Simulation summary

Experiment gives TiAu (Pmma) an ordered moment of 0.15 μB (for Ti, at 2 K, by neutron diffraction, on a polycrystal). Within v2-sregTM, B19 TiAu (Pmma) is found to have an electronic DOS in a window of about ±0.4 eV centered on the Fermi energy of 0.865 states/eV per atom, a spin polarization near the Fermi level of 21.79 % and a max. atomic spin moment m_s of 0.758 Bohr magnetons.

Cu3FeSe2S2 (#35) ((1,1) superlattice) was studied in r2SCAN, where its formation energy per atom equals -0.34 eV/atom.

vanadium aluminum indium carbide (V4AlInC2) (#164) ((2,2) superlattice) was studied in r2SCAN, where its volumetric mass density equals 6.105 g/cm^3, its ⟨d_NN⟩ equals 2.219 Å, its cell parameter a equals 2.953 Å, its lattice parameter c equals 26.63 Å, its mean separation ⟨d⟩ between aluminum and its 12 closest neighbors equals 2.842 Å and its mean separation ⟨d⟩ between indium and its 12 closest neighbors equals 2.929 Å.

TiCdMg2 intermetallic (#123) was studied in SevenNet-0 (machine-learned potential), where its elastic stiffness coefficient c44 equals 23.35 GPa, its largest normal-mode wavenumber at the simulation cell's Brillouin-zone center equals 232.0 cm-1 and its isotropic Poisson ratio (VRH) equals 0.370.

Within SevenNet-l3i5 (machine-learned potential), ScAu intermetallic (#51) is found to have a bulk modulus B of 106 GPa.

Within MACE-MPA-0 (machine-learned potential), VCrPt2 intermetallic (#123) ((1,1) superlattice) is found to have a formation energy per atom of -0.37 eV/atom.

Within r2SCAN, Cd2TeSSe4 (#12) ((2,2) superlattice) is found to have a volumetric mass density of 5.858 g/cm^3, a ⟨d_NN⟩ of 2.652 Å, a cell parameter a of 7.553 Å, a b lattice parameter of 3.846 Å, a lattice parameter c of 27.34 Å and a cell angle beta (conventional cell) of 90.97 degrees.

Within MACE-MPA-0 (machine-learned potential), BaSrCa2Ag2 (C2/m) (2 + 2 superlattice) is found to have a Voigt–Reuss–Hill shear modulus of 10.60 GPa, a polycrystalline Young's modulus (Hill) of 27.01 GPa, an isotropic Poisson ratio (VRH) of 0.274, a longitudinal sound speed in the polycrystalline material of 2.932 km/s, a transverse acoustic velocity v_T in polycrystalline form of 1.636 km/s and a θ_D^el of 163.6 K.

ordered La2Se1.5S1.5 (#6) ((1,1) superlattice) was studied in HSE06, where its median optical transition energy E_med equals 5.632 eV.

Within r2SCAN, Ta3Nb3GaPt intermetallic (#146) ((1,1) superlattice) is found to have a volumetric mass density of 13.07 g/cm^3, a ⟨d_NN⟩ of 2.640 Å, a cell parameter a of 7.309 Å, a lattice parameter c of 8.950 Å, a mean separation ⟨d⟩ between niobium and its 14 closest neighbors of 3.004 Å and a mean separation ⟨d⟩ between tantalum and its 14 closest neighbors of 3.002 Å.

ZrTiTa2V4Ge4 (#25) ((1,1) superlattice) was studied in r2SCAN-L, where its calculated bandgap energy equals 0.00 eV.

ScRuGa intermetallic (#74) was studied in HSE06, where its electronic DOS in a window of about ±0.4 eV centered on the Fermi energy equals 0.480 states/eV per atom.